Calculated properties

Pb3C2Ge (Pm) by PET-OMat-S (machine-learned potential) -> bulk modulus B 57 GPa
thallium silver tin sulfide Tl2Ag2SnS4 (Ibam) by MACE-MPA-0 (machine-learned potential) -> bulk modulus B 27 GPa
NbMoIr3Co3 intermetallic (Pm) by MACE-MPA-0 (machine-learned potential) -> bulk modulus B 283 GPa
ordered W0.5Mo0.5N (P-3m1) by PET-OMat-S (machine-learned potential) -> bulk modulus B 351 GPa
yttrium scandium gallium nitride YSc2GaN4 (R3m) by PET-MAD-S 1.6 (machine-learned potential) -> bulk modulus B 189 GPa
zinc-blende Si0.5Ge0.5 (F-43m), under 4 GPa by MACE-MPA-0 (machine-learned potential) -> bulk modulus B 101 GPa
NbW intermetallic (Cmmm) by DFT-PBEsol -> bulk modulus B 252 GPa
iron nickel fluoride FeNiF4 (Cmmm) by DFT-PBE -> bulk modulus B 103 GPa
wurtzite InP by GFN1-xTB (tight binding) -> bulk modulus B 68 GPa [experiment: InP (zincblende, F-43m): bulk modulus = 71.1 GPa (single crystal, 300 K, from measured elastic constants, ultrasonic wave velocities)]
Na3Cr3GeO8 (P2/m) by PET-OMat-S (machine-learned potential) -> bulk modulus B 103 GPa
spinel ZnSc2O4 by MACE-MPA-0 (machine-learned potential) -> bulk modulus B 158 GPa
InY2AlN4 (P-4m2) by PET-OMat-S (machine-learned potential) -> bulk modulus B 119 GPa
face-centered cubic Ru by DFT-PBEsol -> bulk modulus B 346 GPa [experiment: Ru (P63/mmc): bulk modulus = 327.1 GPa]
Mg3SeTe2 (P3m1) by DFT-PBE -> bulk modulus B 37 GPa
MnS2 (Pnma) by PET-OMat-S (machine-learned potential) (remark: doubtful: it relaxed to a cell whose proportions differ from the given one's by over 8%) -> bulk modulus B 52 GPa [experiment: MnS2 (hauerite, Pa-3): bulk modulus = 76 GPa (powder, isothermal, static compression)]
Al4PAs2Sb (Pmm2) by DFT-PBEsol -> bulk modulus B 70 GPa
ordered SnS0.5Se0.5 (R-3m) by MACE-MPA-0 (machine-learned potential) -> bulk modulus B 51 GPa
indium gallium arsenide InGa2As3 (P6_3mc) by DFT-PBEsol -> bulk modulus B 63 GPa
Al2MoO6 (P-31m) by DFT-PBEsol -> bulk modulus B 249 GPa
ordered AlP0.5As0.5 (C2) by PET-MAD-S 1.6 (machine-learned potential) -> bulk modulus B 73 GPa
titanium platinum silicide Ti3PtSi4 (Pm) by PET-OMat-S (machine-learned potential) -> bulk modulus B 139 GPa
Co3PtSi4 (R3) by GFN1-xTB (tight binding) -> bulk modulus B 147 GPa
Sr2ZrTiO6 (P4/mmm) by DFT-PBE -> bulk modulus B 160 GPa
wurtzite ZnS, from an initial WZ structure by DFT-PBEsol -> bulk modulus B 79 GPa [experiment: bulk modulus = 76 GPa (single crystal)]
Al3Sn intermetallic (C2/m) by PET-OMAD-S (machine-learned potential) -> bulk modulus B 63 GPa
Fe6Co6PtNi intermetallic (P4mm) by PET-OMat-S (machine-learned potential) -> bulk modulus B 173 GPa
ordered ZnS0.25Se0.5Te0.25 (Cm) by PET-OMAD-S (machine-learned potential) -> bulk modulus B 61 GPa
ordered Mg0.4Cd0.2Zn0.4Se (Imm2) by DFT-PBEsol -> bulk modulus B 55 GPa
Ir5Co3Al8 (Pmmm) by SevenNet-l3i5 (machine-learned potential) -> bulk modulus B 215 GPa
W2CoNi intermetallic (Pmmm) by DFT-PBE -> bulk modulus B 271 GPa
Ni6MoSi6 (P6/mmm) by PET-OMat-S (machine-learned potential) -> bulk modulus B 194 GPa
Ru2Co5Ni intermetallic (P4/mmm) by PET-OMat-S (machine-learned potential) -> bulk modulus B 177 GPa